Y6ScInN8 in C2/m, uniaxial strain ∥ [001]: +2.4%
functional: DFT-LDA
distance from N to its farthest first-shell neighbor: 2.480 Å
average transverse strain: -0.523 %

TiMo6Al in Pm-3, uniaxial strain ∥ [111]: +3%
functional: PET-OMat-S (machine-learned potential)
volume per atom: 16 A^3/atom

WMo2Ni2 in C2/m, uniaxial strain ∥ [100]: +2%
functional: GGA-PBE
lattice parameter a: 8.981 Å
lattice parameter b: 2.626 Å
unit-cell parameter c: 6.680 Å
mass density: 11.65 g/cm^3
avg. NN distance r_NN: 2.613 Å
minimum distance from Mo to its nearest neighbors: 2.609 Å

beta-quartz silica, +2% biaxial strain parallel to (10-10)
functional: PBE+D3(BJ)
computed energy gap: 5.5 eV
experiment: unstrained SiO2 (hexagonal, P3121): band gap = 8.9 eV (direct)

quadruple perovskite CaMn3V4O12
functional: DFT-LDA
magnetization M: 0.9 μB/atom

tin dioxide in P3_221
functional: GGA-PBE
volume per atom: 18 A^3/atom
experiment: SnO2 (P42/mnm): volume = 11.92 Å³/atom (diffraction)

LiHg3 in P6_3/mmc, +1.2% biaxial strain parallel to (0001)
functional: WC
computed energy gap: 0.0 eV
experiment: unstrained LiHg3 (DO_19, P63/mmc): band gap = 0 eV (a metal, no gap)

ordered InP0.5Sb0.5 in P-4m2, P-4m2 ordering, 50% unlike pairs
functional: PBE+D3
remark: doubtful: it includes the strain energy of another functional's geometry
formation energy: -0.1 eV/atom

Hf2ZrSnSe8 in P2/m
functional: PBE+D3(BJ)
formation energy: -1.1 eV/atom

niobium arsenide in Fm-3m
functional: DFT-LDA
volume per atom: 17 A^3/atom
experiment: NbAs (I41md): volume = 17.39 Å³/atom (diffraction)

ZrSnSe4, freestanding sheet, in-plane ε_xx = ε_yy = -0.75%
functional: HSE
computed energy gap: 0.3 eV

TaW5N6 in P3m1, in the TaNb5N6 lattice
functional: SCAN
average DOS within approximately ±0.4 eV of the Fermi level: 0.701 states/eV per atom